Compound, Space group, Case, observed, Functional, Remark, Computed VBM–CBM gap [eV]
BeHgMnTe3, Imm2, -, -, LDA, not the ground state; doubtful: the gap is so narrow that the bands may be crossed or inverted, 0.0
Hf2Mn, I4/mmm, -, -, r2SCAN, -, 0.0
MgBe2As2, P-3m1, -, -, GW (G0W0 from r2SCAN), -, 1.2
Al2PAs, Pmc21, at 6 GPa, -, DD-RSH-CAM, -, 2.4
HfSi2S6, P-31m, -, -, HSE06+D3(BJ), -, 1.9
iron (Fe), Fm-3m, -, "Fe (phase not stated): band gap 0 eV (a metal, no gap)", TM, doubtful, 0.0
monoclinic Cu2SiS3, -, +3.6% shear strain between [010] and [100], unstrained Cu2SiS3 (Cc): band gap 2.56 eV (powder), ωB97X, -, 7.5
SrCaMgS3, C2/c, -, -, HSE06, -, 3.6
ordered Ga0.75Al0.25P0.25Sb0.75, Amm2, on the lattice of Ga3AlPAs3, -, HISS, -, 0.9
IrPt2Ag, Pmmm, on the lattice of IrPt2Cu, -, MN15-L, -, 0.0
rhombohedral perovskite potassium niobate, -, +1% biaxial strain in the (0001) plane, -, HSE06, -, 3.6
Ag2MnSnSe4, I-42m, on the lattice of Ag2CdSnSe4, -, PBEsol, -, 0.0
Ca2Mn3As2O2, I-4m2, -, -, PBEsol+DMFT, -, 0.0
MnP-type palladium monosilicide, Pnma, -3.6% uniaxial strain along [001], "unstrained PdSi (B31, Pnma): band gap 0 eV (a metal, no gap)", PBEsol, -, 0.0
LaZnAs, P3m1, -, -, HSE06, -, 0.0
K2AgRhF6, Fm-3m, -, -, HSE06, -, 3.7
CoGa2Al6, P-62m, -, -, HSE06, -, 0.0
InGa3P3Sb, R3m, +1% biaxial strain in the (0001) plane, -, HSE06, -, 0.4
MgAuO2, C2/m, -, -, AM05, -, 0.8
RbAgPo, P4/nmm, -, -, M06-SX, -, 0.7
Rb2LiBi, Cmcm, -, -, HISS, -, 1.0
VCr2SiC4, P3m1, -, -, HSE06, -, 0.0
ordered Sr2AsCl0.5Br0.5, P2/m, +1% biaxial strain in the (100) plane, -, r2SCAN, -, 1.8
ordered CdS0.2Se0.4Te0.4, R3m, -, -, HSE12s, -, 0.0